Computed values

crystal & space group & theory & magnetic moment [μB per atom] & experiment \\
\hline
tetragonal copper oxide Cu₄O₃ & I4₁/amd & r2SCAN meta-GGA & 0.00 & - \\
GdTaO4 & P2/c & r²SCAN+rVV10 & 0.00 & GdTaO4 (C2/c): saturation moment per atom 1.147 μB (powder, saturating magnetisation at 2 K and 9 T) \\
hexagonal Hf-Al compound Hf₃Al & P6₃/mmc & r²SCAN+rVV10 & 0.00 & - \\
Ca2LaTaO6 & Pc & HSE06 hybrid DFT & 0.00 & - \\